Relaxed structures from a DFT study of interstitial Si in Pb2ZrTiO6 (R3m)

They can include metastable forms and reference structures, such as a clean host or a free molecule. Learned potentials proposed many of the starting structures, and made any amorphous part.

A periodic cell (O36Pb12SiTi6Zr6, charge +3, atomic moments summing to 0.8 μB), relaxed in r2SCAN with forces of up to 0.37 eV/Å left:
61
Lattice="5.7339 -6.621 -4.7477 -2.867 8.2762 -4.7477 5.7339 6.621 4.7477" pbc="T T T"
O 4.265 2.384 -7.604
Ti 2.874 1.656 -6.252
Ti 5.765 6.611 -5.771
O 1.441 5.773 -5.367
O 4.321 0.829 -5.281
O 2.854 3.283 -5.318
O 5.816 -1.737 -5.241
O 4.363 5.677 -5.184
O 7.19 5.74 -5.133
Pb 2.859 -1.611 -4.791
Pb 5.781 3.298 -4.755
Zr 2.807 4.928 -4.072
Zr 5.721 0.004 -3.93
Zr 8.669 5.004 -3.801
O 2.87 6.77 -2.996
O 4.24 -0.874 -2.86
O 5.817 1.711 -2.861
O 1.353 3.987 -2.888
O 4.321 3.992 -2.865
O 7.319 -0.929 -2.768
O 7.117 4.071 -2.803
O 8.56 6.728 -2.786
O 1.45 9.056 -2.807
O 7.273 9.126 -2.806
O 4.146 9.216 -2.763
Pb 5.503 -3.337 -2.602
Pb -0.033 6.884 -2.551
Pb 2.89 1.736 -2.528
Pb 8.584 1.881 -2.488
Pb 5.86 6.614 -2.406
Ti 2.845 -1.615 -1.492
Ti -0.011 3.31 -1.481
Ti 5.741 3.3 -1.486
Ti 2.876 8.365 -1.507
Pb 2.801 5.224 -1.204
O 1.423 2.39 -0.566
O 5.677 4.948 -0.557
O 1.472 7.331 -0.615
O 4.252 7.37 -0.588
O 2.898 -0.038 -0.478
O 4.33 2.413 -0.547
O 10.068 2.432 -0.482
O 7.165 2.489 -0.512
O 7.164 7.432 -0.503
O 4.336 12.363 -0.516
O 2.843 9.887 -0.441
O 8.542 -0.054 -0.273
Pb 5.68 0.085 -0.094
Pb 0.034 0.155 -0.07
Pb 5.691 9.875 -0.034
Zr 2.875 1.678 0.812
Zr 8.58 1.683 0.908
Zr 5.737 6.619 0.856
Si 2.867 4.968 1.279
O 8.625 3.444 1.901
O 2.882 3.48 1.928
O 7.205 5.708 1.926
O 5.664 8.312 1.887
O 4.143 5.691 2.006
O 4.344 10.615 1.977
Pb 5.897 3.289 2.327
